Simulation summary

compound  symmetry  case  theory  remark  result  experimental value
ZnAl2SiAs4  I-4, no. 82  -  r2SCAN+rVV10  -  formation energy -0.42 eV/atom  -
TiNb5  P-3m1, no. 164  (0001) surface  r2SCAN+rVV10  -  surface energy 2.65 J/m2  -
AuI  P4_2/ncm, no. 138  -  r2SCAN  -  formation energy -0.09 eV/atom  formation enthalpy 0 eV/atom (298 K)
VIrGe  F-43m, no. 216  -  HSE06  -  calculated least direct gap 1.91 eV; density 10.88 g/cm³  -
NaReN2  P6_3/mmc, no. 194  -  r2SCAN  -  volume 10.4 Å³/atom  -
Na2AlNbO5  Ima2  (110) surface  r2SCAN  -  surface energy 1.11 J/m2  -
Ag2BiNi3O8  P4332  -  r2SCAN+U  -  largest atomic moment 1.42 μB; magnetisation 0.21 T; size of the spin polarisation at Fermi level 100 %; lead of parallel spins over the best other order 16 meV per magnetic atom  -
AgAlSi2P4  Pmn2_1, no. 31  -  HSE06+D3  -  formation energy -0.27 eV/atom  -
CdSbP  P41212  temperature: 300  Boltzmann equation in PET-MAD, on a structure that the potential relaxed and DFT didn't  -  mean lattice thermal conductivity at 300 K by the Boltzmann equation in a learned potential 4.70 W/(m K); lattice thermal conductivity in its best direction at 300 K by the Boltzmann equation in a learned potential 5.05 W/(m K); lattice thermal conductivity in its worst direction at 300 K by the Boltzmann equation in a learned potential 4.00 W/(m K); ratio of the best direction's lattice thermal conductivity to the worst's at 300 K by the Boltzmann equation in a learned potential 1.26; mean lattice thermal conductivity with one isotope of each element at 300 K by the Boltzmann equation in a learned potential 4.75 W/(m K); mean width of the phonons, as a share of their frequency, at 300 K by the Boltzmann equation in a learned potential 1.06 %  -
HfIr2B2  Cc, no. 9  -  r2SCAN  -  calculated band gap 0.44 eV  -
Ga2Te3  Imm2  -  r2SCAN+rVV10  -  density 5.54 g/cm³; energy above competing phases 11 meV/atom; cohesive energy 3.09 eV/atom  Ga2Te3 (F-43m): cohesive energy 3.04 eV per atom (heats of formation); Ga2Te3 (sphalerite, F-43m): density 5.75 g/cm³
CaMgAu4O8  I-4, no. 82  -  r2SCAN  -  formation energy -1.09 eV/atom  -
YBe3O3F3  R3, no. 146  temperature: 300, grain: 20  r2SCAN  -  lattice thermal conductivity in its best direction at 300 K by the Boltzmann equation in r2SCAN 11.19 W/(m K); mean lattice thermal conductivity with one isotope of each element at 300 K by the Boltzmann equation in r2SCAN 9.69 W/(m K); share of the heat-carrying phonons' scattering that is by four-phonon collisions at 300 K by the Boltzmann equation in r2SCAN 4.5 %; free path beyond which half of the heat is carried at 300 K by the Boltzmann equation in r2SCAN 11.6 nm; lattice thermal conductivity along a at 300 K by the Boltzmann equation in r2SCAN 11.19 W/(m K); lattice thermal conductivity along b at 300 K by the Boltzmann equation in r2SCAN 11.19 W/(m K)  -
Sr2CeO4  Pbca  -  r2SCAN  -  bulk modulus 98 GPa  -
Ti2TaWC4  P2/m, no. 10  -  linear response in r2SCAN  -  electron-phonon coupling λ 0.88  -
NdSbSe  Pnma, no. 62  -  r2SCAN+rVV10  -  volume 27.4 Å³/atom  -
BeSn3RuF4  P-43m, no. 215  -  r2SCAN+rVV10  -  net magnetic moment 0.00 μB/atom  -
SnGeTe2  R3m, no. 160  temperature: 600, bands: hse06, carriers: electrons, doping: 19  AMSET without the carriers' screening of phonons (r2SCAN's bands fitted to HSE06's, with spin-orbit coupling)  -  rate at which polar phonons scatter electrons in the pure crystal at 600 K 30.8 per ps; Seebeck coefficient with 10¹⁹ electrons per cm³ at 600 K by AMSET -307 μV/K  -
MgWO4  C2/m, no. 12  -  r2SCANh  without LO-TO splitting  highest zone-center phonon frequency 1037 cm-1  MgWO4 (wolframite, P2/c): highest zone-centre phonon 916.8 cm⁻¹ (single crystal, Raman scattering)
Sc3P2S  P63/mmc  spin-orbit: if heavy  r2SCAN  -  phonon-limited resistivity at 300 K along the best direction in r2SCAN, with any correction for spin-orbit coupling 11.91 μΩ cm; ratio of the highest to the lowest resistivity by direction in r2SCAN, with any correction for spin-orbit coupling 9.45; phonon-limited resistivity at 77 K by Ziman's formula in r2SCAN, with any correction for spin-orbit coupling 1.37 μΩ cm; rise of the phonon-limited resistivity with temperature at 300 K in r2SCAN, with any correction for spin-orbit coupling 0.409 % per K; Drude lifetime of the electrons at 300 K in r2SCAN, with any correction for spin-orbit coupling 25.4 fs; plasma energy in r2SCAN 3.37 eV  -
ThCuPSe  P3m1, no. 156  -  r2SCAN  -  shear modulus 36 GPa; Young's modulus 93 GPa  -
FeCr3O6  R3, no. 146  -  r2SCAN+U  -  bulk modulus 230 GPa  -
Sc2HfC2  P-3m1, no. 164  -  r2SCAN+D4  the magnetic order is undecided  largest atomic moment 0.04 μB; magnetisation 0.05 T; size of the spin polarisation at Fermi level 34 %  -
LiBeP  F-43m, no. 216  -  ensemble Monte Carlo (on r2SCAN's valleys corrected by HSE06)  -  drift velocity of electrons at 100 kV/cm 1.72 10⁷ cm/s  -